At the r2SCAN level, the Ca-La-Pt compound Ca<sub>3</sub>La<sub>3</sub>Pt<sub>4</sub> (Amm2) shows a mean atomic volume of 26 Å³ per atom.
At the r2SCAN level, platinum indium fluoride (PtInF<sub>6</sub>) (P-1) shows a mean atomic volume of 14 Å³ per atom.
According to r2SCAN, CaAcAlS4 (P21/m) has a mean atomic volume of 24 Å³ per atom.
According to r2SCAN+rVV10, FrBiPo<sub>2</sub> (R-3m) has a mean atomic volume of 44 Å³ per atom.
At the r2SCAN level, Zr2BiP (R3m) shows a mean atomic volume of 22 Å³ per atom.
At the r2SCAN level, Cu<sub>2</sub>FeGeS<sub>4</sub> (I-4) shows a mean atomic volume of 18 Å³ per atom. When Cu2FeGeS4 (I-42m) is measured, the volume is 18.63 Å³/atom (diffraction).
At the r2SCAN level, the Sc-Mg-Fe compound Sc<sub>3</sub>MgFe (Pmma) shows a mean atomic volume of 21 Å³ per atom.
At the r2SCAN level, the Zr-Ni compound ZrNi<sub>4</sub> (Imma) shows a mean atomic volume of 12 Å³ per atom.